Simulation summary

HSE06 hybrid DFT gives Cu substituting for In (Cu_In) in wolframite indium orthoniobate (25% Cu-doped) a calculated largest Eg near the Fermi energy of 2.411 eV, a calculated ε(lowest unoccupied) − ε(highest occupied) of 1.973 eV, a total spin moment per cell of 2 μB and a maximum site-projected spin moment of 1.112 μB.
WC predicts that CsCdCl2Br (P4/mmm) has a calculated largest Eg near the Fermi energy of 1.265 eV and a calculated ε(lowest unoccupied) − ε(highest occupied) of 1.265 eV.
HSE06 hybrid DFT gives InGa2As3 (C222_1) a calculated largest Eg near the Fermi energy of 0.948 eV and a calculated ε(lowest unoccupied) − ε(highest occupied) of 0.948 eV.
HSE06 hybrid DFT predicts that Zn substituting for Ga (Zn_Ga) in LiAgGa2S4 (I-42m) (sublattice concentration 1/8) has a calculated largest Eg near the Fermi energy of 2.287 eV, a calculated ε(lowest unoccupied) − ε(highest occupied) of 0.000 eV and a maximum site-projected spin moment of 0.084 μB.
SCAN0 gives Cd substituting for Sc (Cd_Sc) in Sc2In2GaN5 (Immm) (sublattice concentration 1/6) (remark: doubtful: the moment doesn't fit the electron count, so bands are partly filled on this k-mesh) a calculated largest Eg near the Fermi energy of 1.781 eV, a calculated ε(lowest unoccupied) − ε(highest occupied) of 0.000 eV, a total spin moment per cell of 0.750 μB and a maximum site-projected spin moment of 0.157 μB.
HSE06 hybrid DFT predicts that Cd substituting for In (site 3 of 3) in In6GaP7 (Imm2) (1 in 12) has a calculated largest Eg near the Fermi energy of 1.263 eV and a calculated ε(lowest unoccupied) − ε(highest occupied) of 0.000 eV.
HSE12s gives Pt substituting for Ni (Pt_Ni) in SrNi2F6 (P-31m) (sublattice concentration 1/6) a calculated largest Eg near the Fermi energy of 4.712 eV, a calculated ε(lowest unoccupied) − ε(highest occupied) of 4.712 eV, a total spin moment per cell of 12 μB and a maximum site-projected spin moment of 1.836 μB.
HSE06 hybrid DFT gives Mn substituting for Nb (Mn_Nb) (3-fold site) in hexagonal perovskite Ba5Nb4O15 (sublattice concentration 1/4) (remark: doubtful: the run may have ended in a false, metastable or unconverged electronic or spin state) a calculated largest Eg near the Fermi energy of 3.281 eV, a calculated ε(lowest unoccupied) − ε(highest occupied) of 0.000 eV and a maximum site-projected spin moment of 2.191 μB. Experiment gives undoped Ba5Nb4O15 (P-3m1) a band gap of 3.91 eV (powder, diffuse reflectance onset).
r²SCAN+SOC gives Cl substituting for Br (Cl_Br) (site 2 of 2) in Tl2InBiBr6 (R3) (sublattice concentration 1/18) a calculated largest Eg near the Fermi energy of 0.640 eV and a calculated ε(lowest unoccupied) − ε(highest occupied) of 0.640 eV.
SCAN+rVV10 gives In substituting for Zn (In_Zn) (next to 3 Se and 1 Te) in Cd3Zn2Se3Te2 (P1) (sublattice concentration 1/6) (remark: doubtful: the moment doesn't fit the electron count, so bands are partly filled on this k-mesh) a calculated largest Eg near the Fermi energy of 0.380 eV and a calculated ε(lowest unoccupied) − ε(highest occupied) of 0.000 eV.
DFT (PBEsol) predicts that P substituting for Ge in kesterite Cu2ZnGeS4 (I-4) (1 in 5) (remark: doubtful: the moment doesn't fit the electron count, so bands are partly filled on this k-mesh) has a calculated largest Eg near the Fermi energy of 0.339 eV and a calculated ε(lowest unoccupied) − ε(highest occupied) of 0.000 eV. In the lab, undoped Cu2ZnGeS4 (I-4) shows a band gap of 2.25 eV (single crystal, spectroscopic ellipsometry at room temperature).
r2SCAN meta-GGA gives Ge substituting for As (Ge_As) (site 3 of 4) in ZnGa4As4S (R3m) (sublattice concentration 1/16) a calculated largest Eg near the Fermi energy of 1.002 eV and a calculated ε(lowest unoccupied) − ε(highest occupied) of 0.000 eV.
r2SCAN meta-GGA gives Cd substituting for Sb in Sb2Te3 (Fdd2) (1 in 12) a calculated largest Eg near the Fermi energy of 0.474 eV and a calculated ε(lowest unoccupied) − ε(highest occupied) of 0.000 eV. Measurements on undoped Sb2Te3 (R-3m) find a band gap of 0.28 eV.
HSE06 hybrid DFT predicts that Si substituting for O (Si_O) (1-fold site) in tetragonal lead(II) titanate (sublattice concentration 1/18) has a calculated largest Eg near the Fermi energy of 0.912 eV, a calculated ε(lowest unoccupied) − ε(highest occupied) of 0.912 eV, a total spin moment per cell of 2 μB and a maximum site-projected spin moment of 0.556 μB.
AM05 gives Te substituting for Br (Te_Br) in Cs2PtCl2Br2 (Pmm2) (sublattice concentration 1/8) a calculated largest Eg near the Fermi energy of 1.139 eV and a calculated ε(lowest unoccupied) − ε(highest occupied) of 0.076 eV.
HSE12s gives LiFeO3 (R-3) a calculated largest Eg near the Fermi energy of 2.330 eV, a calculated ε(lowest unoccupied) − ε(highest occupied) of 2.330 eV and a maximum site-projected spin moment of 3.171 μB.